DFT results

When MgSe2O5 [C2/c] (-2.4% uniaxial strain along [001]) is calculated with DFT-PBEsol, the average volume per atom is 13.0 Å³/atom.
We ran MACE-MPA-0 (machine-learned potential) on Na2Mg5Sn3 [I4/mmm] (+2.25% biaxial strain in the (001) plane) and found that its average volume per atom is 26.6 Å³/atom.
When IrRhAl₂ [P4/mmm, #123] is calculated with DFT (LDA), the average volume per atom is 13.0 Å³/atom.
When zinc-blende GaAs [F-43m] (+1% biaxial strain in the (001) plane) is calculated with SevenNet-0 (machine-learned potential), the average volume per atom is 24.0 Å³/atom. When unstrained GaAs (F-43m) is measured, the volume is 22.59 Å³/atom (diffraction).
We ran PBE+D3(BJ) on InGaS2 [R3m] (-1% biaxial strain in the (0001) plane) and found that its average volume per atom is 23.3 Å³/atom.
We ran AM05 on Ag3Cu3Sn2 [Pmm2] (at 10 GPa) and found that its average volume per atom is 15.2 Å³/atom.
We ran DFT-r2SCAN on ordered Sn₀.₅Ge₂.₅N₄ [R3̄m, #166] and found that its average volume per atom is 10.5 Å³/atom.
When Pb₂SnTiS₆ [Pmm2, #25] is calculated with SevenNet-0 (machine-learned potential), the average volume per atom is 26.1 Å³/atom.
We ran DFT-PBE on ordered Cd₀.₅Zn₀.₅Te [P3m1, #156] and found that its average volume per atom is 32.9 Å³/atom.
We ran PET-OMat-S (machine-learned potential) on Co₄B₃ [C2/c, #15] and found that its average volume per atom is 8.3 Å³/atom.
When ordered WS₀.₂₅Te₁.₇₅ [P3m1, #156] is calculated with rev-vdW-DF2, the average volume per atom is 24.4 Å³/atom.
When VMoS2Se2 [P-6m2] (at 1.5 GPa) is calculated with PBE+D3(BJ), the average volume per atom is 17.7 Å³/atom.
When bcc Fe [Im3̄m, #229] is calculated with DFT-PBEsol, the average volume per atom is 11.0 Å³/atom. Experiment gives it a volume of 11.70 Å³/atom (8 K, diffraction).
When SbNb2AsO10 [Pm] is calculated with PET-OMAD-S (machine-learned potential), the average volume per atom is 13.2 Å³/atom.
We ran PET-OMAD-S (machine-learned potential) on LaYN₂ [P4/mmm, #123] and found that its average volume per atom is 16.4 Å³/atom.
When Pt₄AgCuIn₂ [P4/mmm, #123] is calculated with PET-OMat-S (machine-learned potential), the average volume per atom is 16.5 Å³/atom.
When 2H-InAs is calculated with PBEsol+D3(BJ), the average volume per atom is 27.7 Å³/atom. Experiment gives InAs (F-43m) a volume of 27.79 Å³/atom (diffraction).
We ran MACE-MPA-0 (machine-learned potential) on ordered Si₀.₅Ge₀.₅ [P6₃/mmc, #194] and found that its average volume per atom is 18.4 Å³/atom.
We ran r2SCAN+rVV10 on Te [Pmc2₁, #26] and found that its average volume per atom is 32.7 Å³/atom. Experimentally, Te (P3221) has a volume of 33.77 Å³/atom (diffraction).
We ran MACE-MPA-0 (machine-learned potential) on SnSrHf₂O₆ [Amm2, #38] and found that its average volume per atom is 14.5 Å³/atom.
We ran MACE-MPA-0 (machine-learned potential) on HgPtSb [P4/nmm, #129] (at a pressure of 1.5 GPa) and found that its average volume per atom is 21.0 Å³/atom.
When LaLuAl2O6 [P-3m1] (at 9 GPa) is calculated with DFT-PBEsol, the average volume per atom is 11.8 Å³/atom.
When Zn3In2S6 [P3m1] is calculated with DFT (LDA), the average volume per atom is 20.3 Å³/atom. In experiments on it, the volume is 22.29 Å³/atom (diffraction).
We ran PET-MAD-S 1.6 (machine-learned potential) on Ti₃MoSi₃Ge [Pm, #6] and found that its average volume per atom is 15.2 Å³/atom.
We ran r2SCAN+rVV10 on Cd₄S₂TeSe [P4mm, #99] (remark: doubtful: it relaxed to a cell whose proportions differ from the given one's by over 8%) and found that its average volume per atom is 23.1 Å³/atom.
When HfCoRuSi₂ [Cmme, #67] is calculated with DFT-r2SCAN, the average volume per atom is 14.2 Å³/atom.
When PtPd₃CuAl₃ [P4mm, #99] (ε_biax = -2.4% in the (100) plane) is calculated with DFT-PBE, the average volume per atom is 14.3 Å³/atom.
We ran DFT-PBEsol on NbMoB₄ [Pmmm, #47] and found that its average volume per atom is 8.8 Å³/atom.
When WMoSTe₃ [Pmc2₁, #26] is calculated with rev-vdW-DF2, the average volume per atom is 23.8 Å³/atom.
When BiVO₄ [Cmmm, #65] is calculated with MACE-MPA-0 (machine-learned potential) (remark: doubtful: it relaxed to a cell whose proportions differ from the given one's by over 8%), the average volume per atom is 12.9 Å³/atom. In experiments on BiVO4 (Pbcn), the volume is 13.46 Å³/atom (diffraction).
When ordered Ge₀.₅Si₀.₅O₂ [Cmmm, #65] is calculated with DFT-r2SCAN, the average volume per atom is 8.5 Å³/atom.
We ran DFT-PBEsol on YCu₄Al₈ [I4/mmm, #139] (ε_biax = +3% in the (001) plane) and found that its average volume per atom is 15.6 Å³/atom.